When zinc tungstate in P2/c, #13 is calculated with r2SCAN meta-GGA, the modulus of elasticity in shear is 55 GPa and the Young's modulus of elasticity is 149 GPa. When NaInSi2O6 in C2/c is calculated with r²SCAN+rVV10, the modulus of elasticity in shear is 57 GPa and the Young's modulus of elasticity is 147 GPa. We ran r2SCAN meta-GGA on ullmannite-type IrSbS and found that its modulus of elasticity in shear is 97 GPa and its Young's modulus of elasticity is 240 GPa. We ran r2SCAN meta-GGA on Ba3In(BO3)3 in R-3, #148 and found that its modulus of elasticity in shear is 41 GPa and its Young's modulus of elasticity is 106 GPa. We ran r2SCAN meta-GGA on manganese aluminum boride MAB phase (no spin) and found that its modulus of elasticity in shear is 195 GPa and its Young's modulus of elasticity is 466 GPa. In the lab, Mn2AlB2 (Cmmm) shows a shear modulus of 102 GPa (with 9 to 12 vol% of impurity phases, at 300 K, by resonant ultrasound spectroscopy, on a polycrystal) and a Young's modulus of 243 GPa (with 9 to 12 vol% of impurity phases, at 300 K, by resonant ultrasound spectroscopy, on a polycrystal). When Y2GaGe2 in Immm, #71 is calculated with r2SCAN meta-GGA, the modulus of elasticity in shear is 46 GPa and the Young's modulus of elasticity is 116 GPa. When ScTeS in Cmcm, #63 is calculated with r²SCAN+rVV10, the modulus of elasticity in shear is 26 GPa and the Young's modulus of elasticity is 67 GPa. When tetragonal chalcocite (copper(I) sulfide) is calculated with r2SCAN meta-GGA, the modulus of elasticity in shear is 32 GPa and the Young's modulus of elasticity is 87 GPa. When Rb2P2S6 in Immm is calculated with r2SCAN meta-GGA, the modulus of elasticity in shear is 6 GPa and the Young's modulus of elasticity is 15 GPa. We ran r2SCAN meta-GGA on Y2Hf2N3 in C2/m, #12 and found that its modulus of elasticity in shear is 113 GPa and its Young's modulus of elasticity is 277 GPa. We ran r2SCAN meta-GGA on Nb5H4 in Cccm and found that its modulus of elasticity in shear is 58 GPa and its Young's modulus of elasticity is 158 GPa. When sodium orthotellurate in P21/c, #14 is calculated with r2SCAN meta-GGA, the modulus of elasticity in shear is 42 GPa and the Young's modulus of elasticity is 105 GPa. We ran r²SCAN+rVV10 on AlSbO3 in R-3 and found that its modulus of elasticity in shear is 35 GPa and its Young's modulus of elasticity is 86 GPa. When defect chalcopyrite zinc gallium telluride is calculated with r2SCAN meta-GGA, the modulus of elasticity in shear is 22 GPa and the Young's modulus of elasticity is 55 GPa. We ran r²SCAN+rVV10 on Ca3TeO6 in P21/c and found that its modulus of elasticity in shear is 70 GPa and its Young's modulus of elasticity is 179 GPa. When Cu2GaAlTe4 in I-4, #82 is calculated with r2SCAN meta-GGA, the modulus of elasticity in shear is 28 GPa and the Young's modulus of elasticity is 71 GPa. We ran r2SCAN meta-GGA on SbSiTe3 in R-3 and found that its modulus of elasticity in shear is 10 GPa and its Young's modulus of elasticity is 25 GPa. We ran r2SCAN meta-GGA on CaLaCoNbO6 in P21, #4 and found that its modulus of elasticity in shear is 65 GPa and its Young's modulus of elasticity is 171 GPa. When BaCaF4 in Cmc21, #36 is calculated with r2SCAN meta-GGA, the modulus of elasticity in shear is 20 GPa and the Young's modulus of elasticity is 53 GPa. We ran r2SCAN meta-GGA on Nb2Co in I4/mcm, #140 and found that its modulus of elasticity in shear is 67 GPa and its Young's modulus of elasticity is 182 GPa. When PbCuF6 in P-1 is calculated with r2SCAN meta-GGA, the modulus of elasticity in shear is 21 GPa and the Young's modulus of elasticity is 50 GPa. When Sr3Cu2Fe2O5S2 in I4/mmm, #139 is calculated with r2SCAN meta-GGA, the modulus of elasticity in shear is 53 GPa and the Young's modulus of elasticity is 137 GPa. We ran r²SCAN+rVV10 on Ga4Bi3As in P-43m and found that its modulus of elasticity in shear is 28 GPa and its Young's modulus of elasticity is 70.4 GPa. We ran r2SCAN meta-GGA on cuspidine-type Gd4Ga2O9 and found that its modulus of elasticity in shear is 61 GPa and its Young's modulus of elasticity is 155 GPa. We ran r2SCAN meta-GGA on CaMn3Ti4O12 in Im-3, #204 and found that its modulus of elasticity in shear is 114 GPa and its Young's modulus of elasticity is 290 GPa. When Cu2MgSnTe4 in I-4 is calculated with r²SCAN+rVV10, the modulus of elasticity in shear is 20 GPa and the Young's modulus of elasticity is 52 GPa. We ran r2SCAN meta-GGA on NiV2S4 in C2/m, #12 and found that its modulus of elasticity in shear is 55 GPa and its Young's modulus of elasticity is 134 GPa. We ran r²SCAN+rVV10 on AgSb2Te4 in R-3m and found that its modulus of elasticity in shear is 16 GPa and its Young's modulus of elasticity is 41 GPa. We ran r²SCAN+rVV10 on Na2Cu2Si4O11·2H2O in P-1, #2 and found that its modulus of elasticity in shear is 38 GPa and its Young's modulus of elasticity is 97 GPa. When InGa2AlO6 in C2/c, #15 is calculated with r2SCAN meta-GGA, the modulus of elasticity in shear is 79 GPa and the Young's modulus of elasticity is 207 GPa. When LaAg2Si2 in I4/mmm is calculated with DFT (PBEsol), the modulus of elasticity in shear is 62 GPa and the Young's modulus of elasticity is 155 GPa. When MgNiGe2O6 in C2/c, #15 is calculated with r²SCAN+U, the modulus of elasticity in shear is 71 GPa and the Young's modulus of elasticity is 182 GPa.